First-principles data

[EV93] NaHS in C2: calculated direct gap E_g,dir = 3.909 eV
[r2SCAN+D3(BJ)-ATM] laitakarite (Bi4Se3) in R-3m, -4.5% uniaxial strain along [1-100]: volume = 30.6 Å3/atom; vs experiment: unstrained Bi4Se3 (R-3m): volume 30.08 Å³/atom (diffraction)